Calculated properties

According to r²SCAN0, double perovskite Ba2YSbO6 (under +4.5% shear between [110] and [001]) has a calculated E_g (direct) of 6.947 eV.

According to PET-OMAD-S+D3(BJ) (machine-learned potential), AlInSe3 (R3m) has a min. optical phonon freq. at Γ (imag. as negative) of 25.63 cm^-1.

According to HSE06, IrCo3 (Imm2) (-0.8% biaxial strain in the (001) plane) (remark: doubtful: the cells may be in different spin or electronic states, so their differences needn't come from the stated change) has a DOS within ~0.2 eV of E_F of 0.442 states/eV per atom, a spin polarization near the Fermi level of -29.14 % and a largest local spin magnetic moment μ_spin of 2.139 μ_B.

At the r²SCAN level, ZnV2Se4 (C2/m) (+0.5% biaxial strain in the (001) plane) shows a DOS within ~0.2 eV of E_F of 0.435 states/eV per atom, an energy relative to the unstrained structure of 0.390 meV/atom and an average in-plane stress (tensile positive) of 0.731 GPa.

At the PBEsol level, CsNO2 (caesium nitrite) (P3121) shows a shear modulus (VRH average) of 7.42 GPa, a polycrystalline Young's modulus (Hill) of 19.49 GPa, an elastic stiffness constant C11 of 28.49 GPa, an elastic stiffness constant C12 of 11.16 GPa and an elastic stiffness constant C13 of 12.09 GPa.

According to r²SCAN, FeRh2Al4 (I4/mmm) has a formation energy from the elements of -0.69 eV atom⁻¹.

At the r²SCAN level, CaMn2Sb2 (P-3m1) (+3% biaxial strain in the (0001) plane) (remark: not the ground state) shows a magnetization M of 1.78 Bohr magnetons per atom.

According to HSE06, HgSbAs (P3m1) (remark: doubtful: it relaxed to a cell whose proportions differ from the given one's by over 8%) has a calculated band gap E_g of 0.00 eV.

At the HISS level, Co5In2Ni (R3m) ((10-10) biaxial strain, ε = +1%) (remark: doubtful: the cells may be in different spin or electronic states, so their differences needn't come from the stated change) shows a magnetization M of 1.34 Bohr magnetons per atom.

At the r²SCAN level, Ag2SbGaTe4 (Ama2) shows a crystal density of 5.638 g/cm³, a mean nearest-neighbour distance of 2.701 angstrom, a cell length a of 9.289 angstrom, a b-axis lattice constant of 9.004 angstrom and a length of lattice vector c of 12.92 angstrom.

According to HSE12, Mn2CoCd (F-43m) (remark: not the ground state) has a magnetization M of 2.59 Bohr magnetons per atom.

According to r²SCAN, Ac2SeH4 (R-3m) has a hole effective mass m_h* harmonically averaged over directions of 0.428 m_e, a shear modulus (VRH average) of 40.11 GPa, a polycrystalline Young's modulus (Hill) of 99.66 GPa, an elastic stiffness constant C11 of 136.4 GPa and an elastic stiffness constant C12 of 38.93 GPa.

According to PBEsol, LiLa2NbO6 (R3) (remark: without LO-TO splitting) has a highest-frequency Γ mode without LO–TO splitting of 729 cm^-1.

According to HSE06, MgMnSe2 (P-4m2) ((001) biaxial strain, ε = +2%) has a calculated band gap E_g of 2.47 eV.

According to SCAN, Mg3HfTi2Ag6 (Cmmm) (+2% uniaxial strain parallel to [100]) has a DOS within ~0.4 eV of E_F of 0.568 states/eV per atom, a spin polarization near the Fermi level of 17.07 % and a largest local spin magnetic moment μ_spin of 1.000 μ_B.

At the LAK level, Ti3Cu4 (I4/mmm) shows a magnetization M of 0.06 Bohr magnetons per atom.

At the PBEsol level, rhombohedral lanthanum aluminum oxide (R-3c) (biaxially strained by +2% in the (10-10) plane, cell otherwise fixed) shows a calculated band gap E_g of 3.86 eV. When unstrained LaAlO3 (R-3c) is measured, the band gap is 5.6 eV (single crystal, optical measurement).

At the r²SCAN+rVV10 level, Hf2TaS2Se4 (P3m1) (+0.8% uniaxial strain parallel to [0001]) shows a DOS within ~0.2 eV of E_F of 0.287 states/eV per atom, an energy relative to the unstrained structure of 0.120 meV/atom and a σ (uniaxial, tension positive) of 0.295 GPa.

At the HSE06 level, MnCu3Te2Se2 (Cmm2) shows a formation energy from the elements of -0.25 eV atom⁻¹.

According to MACE-MPA-0 (machine-learned potential), Ge2Bi2Se5 (Cm) has a formation energy from the elements of -0.28 eV atom⁻¹.

At the RPA@r²SCAN level, RuPt2CoGe2 (P-6m2) (remark: doubtful: it includes the strain energy of another functional's geometry) shows a formation energy from the elements of -0.08 eV atom⁻¹.

According to PBEsol, Cs2NaRuC6N6 (Fm-3m) has a magnetization M of 0.06 Bohr magnetons per atom.

According to PBEsol, ScInGaNiO6 (R3) has a calculated band gap E_g of 0.00 eV.

According to r²SCAN, VMoO5 (vanadyl molybdate) (P4/n) has a largest local spin magnetic moment μ_spin of 0.967 μ_B. In experiments on it, the ordered moment is 0.41 μB (for V, 2 K, neutron powder diffraction).

At the mBEEF level, Mn2B2Sn (Cmmm) shows a magnetization M of 0.84 Bohr magnetons per atom.

According to LDA, NbVSe4 (Pm) has a DOS within ~0.2 eV of E_F of 0.914 states/eV per atom, a spin polarization near the Fermi level of -11.21 % and a largest local spin magnetic moment μ_spin of 0.523 μ_B.

At the HSE06 level, Na3MnCl5 (I4/mcm) shows a mean atomic volume of 24.9 Å3/atom.

At the HISS level, UPd2Al3 (P6/mmm) (remark: not the ground state) shows a calculated band gap E_g of 0.00 eV. Experimentally, UPd2Al3 (P6/mmm) has a band gap of 0 eV (a metal, no gap).

According to B1WC, Sr4MgO5 (I4/m) has a calculated band gap E_g of 4.89 eV.

According to PBEsol+DMFT, Co4Ni3Ga (I4/mmm) has a largest long-lived d-shell local moment in the paramagnetic state of 0.881 μ_B, a max. d-shell μ_inst of 1.614 μ_B and a quasiparticle mass enhancement factor m*/m_b of 2.314.

According to PBEsol, LuF3 (lutetium(III) fluoride) (Pm-3m) (-1.2% uniaxial strain parallel to [001]) (remark: without LO-TO splitting) has a highest-frequency Γ mode without LO–TO splitting of 476 cm^-1. Experimentally, unstrained LuF3 (Pnma) has a highest zone-centre phonon of 528 cm⁻¹ (295 K, polarized Raman).

At the HISS level, BaEuAg2Cu2Ge4 (C222) (+1% uniaxial strain parallel to [001]) shows a DOS within ~0.2 eV of E_F of 0.294 states/eV per atom, a spin polarization near the Fermi level of 0.31 % and a largest local spin magnetic moment μ_spin of 6.968 μ_B.